{"compound": "cubic perovskite Cl3PbRb", "method": "DFT-PBE", "energy of formation [eV/atom]": -1.5}
{"compound": "NaS2Sb", "space_group": "#7", "expt.": "NaS2Sb (alloy, Fm-3m): smallest direct gap = 2.0 eV (film, optical absorption)", "method": "DFT-HSE06", "calculated least direct gap [eV]": 1.23}
{"compound": "CdMgTe2", "space_group": "#160", "method": "r2SCAN with spin-orbit coupling", "spin splitting at the valence edge in r2SCAN [meV]": 0.000, "Rashba coefficient of the valence edge in r2SCAN [eV Å]": 0.01, "spin splitting at the conduction edge in r2SCAN [meV]": 2, "Rashba coefficient of the conduction edge in r2SCAN [eV Å]": 0.22, "share of the conduction edge's spins on one axis in r2SCAN [%]": 50}
{"compound": "O8P2Yb3", "space_group": "#166", "method": "r2SCANh", "volume [Å³/atom]": 12}
{"compound": "LiVO(O2)2", "space_group": "Imm2", "method": "DFT-PBE", "net moment [μB/atom]": 0.0}
{"compound": "Cl3CsMn", "space_group": "#194", "method": "DFT-HSE06", "narrowing of the HSE06 gap on aligning the spins [eV]": 1.18, "HSE06 gap with parallel spins [eV]": 4.26}
{"compound": "AgAuF6", "space_group": "#14", "method": "r2SCAN+rVV10", "net moment [μB/atom]": 0.0}
{"compound": "AsLaP4", "space_group": "#2", "method": "DFT-HSE06", "calculated least direct gap [eV]": 0.98}
{"compound": "Fe3F8", "space_group": "C2/m", "method": "r2SCAN+U", "largest atomic moment [μB]": 4.01, "magnetisation [T]": 0.50, "lead of parallel spins over the best other order [meV per magnetic atom]": -34}
{"compound": "CsF6GeNa", "space_group": "#186", "method": "r2SCANh", "calculated band gap [eV]": 8.3}
{"compound": "Cl6Cs2NiPb", "space_group": "#225", "method": "r2SCAN+rVV10", "density [g/cm³]": 4.33, "energy above competing phases [meV/atom]": 20, "cohesive energy [eV/atom]": 3.48}
{"compound": "Ge2LaNi2", "space_group": "#139", "method": "DFT-PBEsol", "density [g/cm³]": 7.90, "states at Fermi level [per eV per atom]": 0.84}
{"compound": "Au2CaO4", "space_group": "#88", "method": "DFT-r2SCAN", "shear modulus [GPa]": 53, "Young's modulus [GPa]": 138}
{"compound": "SrRhAl4Si2", "space_group": "P4/mmm", "system": "no spin", "method": "DFT-r2SCAN", "shear modulus [GPa]": 59, "Young's modulus [GPa]": 147}
{"compound": "CsGaTe2", "space_group": "#5", "method": "DFT-PBE", "density [g/cm³]": 4.57, "energy above competing phases [meV/atom]": 47, "cohesive energy [eV/atom]": 2.75}
{"compound": "Co2N4Sr3", "space_group": "#139", "method": "DFT-r2SCAN", "calculated least direct gap [eV]": 0.58}
{"compound": "zincblende GeSi", "method": "DFT-HSE06", "calculated least direct gap [eV]": 2.55}
{"compound": "Cl6Na3W", "space_group": "#163", "method": "DFT-r2SCAN", "volume [Å³/atom]": 25}
{"compound": "Mn3O12Ti5", "space_group": "#1", "method": "r2SCAN+U", "calculated band gap [eV]": 0.7}
{"compound": "KSnP", "space_group": "P-6m2", "method": "r2SCAN+rVV10", "density [g/cm³]": 3.60, "energy above competing phases [meV/atom]": 17, "cohesive energy [eV/atom]": 3.09}
{"compound": "F2Mn2Mo2O7", "space_group": "#44", "method": "r2SCAN+U+rVV10", "energy of formation [eV/atom]": -2.1}
{"compound": "ErIr2Si", "space_group": "R-3m", "method": "DFT-PBE", "volume [Å³/atom]": 17}
{"compound": "BaCu2Se4Zr", "space_group": "#13", "method": "DFT-r2SCAN", "density [g/cm³]": 4.95, "energy above competing phases [meV/atom]": 59, "cohesive energy [eV/atom]": 4.43}
{"compound": "MgS", "space_group": "#221", "expt.": "MgS (Fm-3m): volume = 17.61 Å³/atom (diffraction)", "method": "DFT-r2SCAN", "volume [Å³/atom]": 21}